First-principles data

Crystal  Symmetry  Case  Method  Remark  Result  experimental value
tetragonal Ba2ZrSnO6  P4/mmm, no. 123  -3% uniaxial strain along [001]  PBEsol  -  lattice constant a 4.205 Å; lattice constant c 8.030 Å; density 6.791 g/cm³; mean distance to the nearest neighbour 2.218 Å; shortest distance from Zr to its first shell of neighbours 2.027 Å; longest distance from Zr to its first shell of neighbours 2.102 Å  -
tetragonal In2PAs  P-4m2, no. 115  +1.5% uniaxial strain along [001]  GFN1-xTB (tight binding)  -  lowest optical phonon at the zone centre (negative if imaginary) 34.76 cm⁻¹  -
tetragonal Al2NP  P-4m2, no. 115  -  PBE  -  elastic constant C13 95.31 GPa; elastic constant C33 142.1 GPa; elastic constant C44 76.28 GPa; Poisson's ratio (Hill average) 0.276; Vickers hardness (empirical estimate) 9.665 GPa; longitudinal speed of sound in a polycrystal 8.677 km/s  -
tetragonal K2Na3I5  I4/mmm, no. 139  -  PBEsol  -  elastic constant C13 5.36 GPa; elastic constant C33 33.65 GPa; elastic constant C44 4.82 GPa; Poisson's ratio (Hill average) 0.280; longitudinal speed of sound in a polycrystal 2.628 km/s; transverse speed of sound in a polycrystal 1.453 km/s  -
tetragonal Ba2FeNbO6 (BFN)  P4/mmm, no. 123  P4/mmm order with 33% unlike pairs  r2SCAN  not the ground state  density of states within about 0.4 eV of the Fermi level 0.120 states/eV per atom; spin polarisation near the Fermi level -35.20 %; largest spin moment on one atom 3.955 μB  -
monoclinic Sc4InGaN6  Pm, no. 6  -  PBEsol  -  theoretical band gap 1.00 eV  -
orthorhombic AlB3N4  Imm2, no. 44  at 1.5 GPa  r2SCAN+D3(BJ)  -  longest distance from N to its first shell of neighbours 1.561 Å; change in volume -4.021 %  -
cubic CaMgS2  Fd-3m, no. 227  -  PBEsol  -  volume 19.8 Å³ per atom  -
monoclinic TiNiGeSi  Pm, no. 6  +3% uniaxial strain along [100]  PET-OMat-S (machine-learned potential)  -  volume 14.5 Å³ per atom  -
orthorhombic CoNiAl2  Cmcm, no. 63  -1% biaxial strain in the (001) plane  PBE  -  volume 11.7 Å³ per atom  -
monoclinic Hf5CN4  C2/m, no. 12  -1.5% uniaxial strain along [010], other dimensions held  PBE  -  theoretical band gap 0.00 eV  -
monoclinic NaAg4Br5  C2/m, no. 12  +1.6% biaxial strain in the (001) plane  PBE  doubtful  hole mass (harmonic mean over directions) 0.758 m_e  -
BiMn2SbO6  R3  spins alternating (0001) planes  PBEsol+U  -  magnetic moment 0.20 μB per atom  -
trigonal Bi2SbS3  P-3m1, no. 164  -  PBE  -  volume 25.1 Å³ per atom  -
hexagonal ZrN (zirconium mononitride)  P6_3/mmc, no. 194  started as P63/mmc  PBEsol  -  volume 11.7 Å³ per atom  ZrN (Fm-3m): volume 11.99 Å³/atom (diffraction)
KLaTi2O6  Fm-3m  -  PBEsol+U  doubtful: it includes the strain energy of another functional's geometry  energy relative to the Amm2 structure 56.54 meV/atom  -
cubic Ni2MnTl  Fm-3m, no. 225  -  r2SCAN  -  density of states within about 0.2 eV of the Fermi level 0.740 states/eV per atom; mean Fermi velocity 4.249 10⁵ m/s; spin polarisation near the Fermi level -50.05 %; largest spin moment on one atom 3.876 μB  -
HfCl4  P2/c  -1% uniaxial strain along [001]  HSE06@PBE  -  theoretical smallest direct gap 5.417 eV  -
hexagonal Ag2GaAlO4  P-6m2, no. 187  +1.6% biaxial strain in the (10-10) plane  PBE  -  volume 12.2 Å³ per atom  -
Pb2Si  Imm2  at 4 GPa  LAK  -  density of states within about 0.2 eV of the Fermi level 0.150 states/eV per atom  -
orthorhombic Hf2ZrCN2  Imm2, no. 44  +2% biaxial strain in the (001) plane  PBEsol  -  density of states within about 0.2 eV of the Fermi level 0.262 states/eV per atom  -
orthorhombic Ta6NbC7  Immm, no. 71  +1% biaxial strain in the (001) plane  LDA  -  density of states within about 0.4 eV of the Fermi level 0.328 states/eV per atom  -
orthorhombic LaPt2GeSi  Pmm2, no. 25  +1.5% biaxial strain in the (100) plane  BLYP  -  density of states within about 0.2 eV of the Fermi level 0.551 states/eV per atom  -
tetragonal Ba2TiMnSb4  I-4m2, no. 119  +1.5% shear strain between [110] and [001]  PBEsol  doubtful  theoretical band gap 0.00 eV  -
rutile cupric fluoride  P4_2/mnm, no. 136  +2.4% biaxial strain in the (001) plane, other dimensions held  MACE-MPA-0 (machine-learned potential)  -  energy relative to the unstrained cell 4.379 meV/atom; mean in-plane stress, positive in tension 1.998 GPa  -
cubic Nb3TiO8  P-43m, no. 215  -  MACE-MPA-0 (machine-learned potential)  -  volume 10.8 Å³ per atom  -
hexagonal Mo3CrN4  P-6m2, no. 187  -1.6% biaxial strain in the (0001) plane  optB88-vdW  -  density of states within about 0.2 eV of the Fermi level 0.493 states/eV per atom  -
SnPtS4  -  2D sheet, +2% uniaxial strain along a shortest lattice vector  HSE06  -  electron affinity 4.67 eV  -
tetragonal ZnPbF6  P4/mmm, no. 123  -  LDA+U  doubtful  density of states within about 0.2 eV of the Fermi level 0.374 states/eV per atom  -
orthorhombic SrCo2Ge2O7  Pmn2_1, no. 31  -  PBE+U  -  formation energy -2.07 eV per atom  -
tetragonal TlRbH2  P4/mmm, no. 123  -  PBE  -  volume 21.5 Å³ per atom  -
Pb2CuTeO6  I4/m  +2% biaxial strain in the (001) plane, other dimensions held  PBE+U  -  largest spin moment on one atom 0.717 μB  -